Simulation summary

HSE06@PBE run on HfZrSnS6 (space group P3m1), +0.75% biaxial strain in the (0001) plane finished: computed band gap = 1.76 eV
r²SCAN+rVV10 run on GaYN2 (space group P-4m2, #115), constrained to the InGaN2 lattice finished: computed band gap = 0.91 eV
HSE06@PBE run on WO3 (space group Cmcm) finished: computed band gap = 2.95 eV; vs experimental value: WO3 (phase not stated): band gap 2.8 eV (indirect, approximate)
GW (G0W0@PBE) run on Ge2SSe (space group Pmn21) finished: computed band gap = 1.41 eV; vs experimental value: Ge2SSe (alloy, Pnma): band gap 1.38 eV (polarised absorption and photoreflectance)
PBEsol run on TaLaSr2O6 (space group Pmm2, #25) finished: computed band gap = 2.38 eV
PBE run on SnGeSi2O8 (space group Cmm2, #35), ε_biax = -3% in the (001) plane, all other strains zero finished: computed band gap = 2.46 eV
GW (G0W0@PBE) run on TiZrO4 (space group Pmma, #51), -4.5% equibiaxial strain in (001) finished: computed band gap = 4.22 eV; vs experimental value: unstrained TiZrO4 (alloy, Pbcn): band gap 3.65 eV (diffuse reflectance at room temperature)
HSEsol run on NaOH (space group R3m), +1.5% shear strain between [0001] and [11-20] finished: computed band gap = 5.15 eV
LDA (VWN) run on MnCl2 (space group R-3m, #166), constrained to the NiCl2 lattice finished: computed band gap = 0.47 eV
HSE06@PBE run on Ba3SrZr2O8 (space group Amm2) finished: computed band gap = 5.05 eV
LDA run on InGa2N3 (space group P63mc), +2% uniaxial strain along [11-20] finished: computed band gap = 0.55 eV
PBE run on Cd2HgS2Se (space group P3m1) (remark: doubtful: the gap is so narrow that the bands may be crossed or inverted) finished: computed band gap = 0.09 eV
PBE run on CuAuTa6 (space group Pm-3, #200) finished: computed band gap = 0.00 eV
PBE run on CuIrSbAs (space group P3m1, #156) finished: computed band gap = 0.00 eV
HSE06@PBE run on Ge5SiN8 (space group Pm), +3.6% shear strain between [010] and [001] finished: computed band gap = 3.71 eV
LDA run on W3Sb7 (space group Im-3m, #229) finished: computed band gap = 0.00 eV
mBJ run on GeSc2Se2Te2 (space group I-4m2, #119), ε_biax = +2% in the (001) plane, all other strains zero finished: computed band gap = 0.83 eV
PBE run on CuPt-ordered InGaAs2 (space group R3m) finished: computed band gap = 0.00 eV; vs experimental value: Ga0.5In0.5As (alloy, F-43m): band gap 0.72 eV (polycrystal, 300 K, direct, n = 5e16 to 2.5e18 cm-3, photoconductivity)
HSE06@PBE run on trigonal Bi2Cs3Br9 finished: computed band gap = 3.11 eV; vs experimental value: optical gap 2.46 eV (layered vacancy-ordered perovskite, powder, UV-vis reflectance)
PBE run on Cu3In2AlO6 (space group P-3m1) finished: computed band gap = 0.33 eV
optB88-vdW run on Nb4As3P (space group C2, #5) finished: computed band gap = 0.00 eV
r²SCAN+D4 run on AlBNSb (space group Pmm2) finished: computed band gap = 0.00 eV
revPBE run on Hf3ZrO8 (space group P-42m) finished: computed band gap = 4.50 eV
GW (G0W0@PBE) run on sphalerite-type CdTe, +2% equibiaxial strain in (111) finished: computed band gap = 1.21 eV; vs experimental value: unstrained CdTe (sphalerite, F-43m): band gap 1.5 eV (at Γ)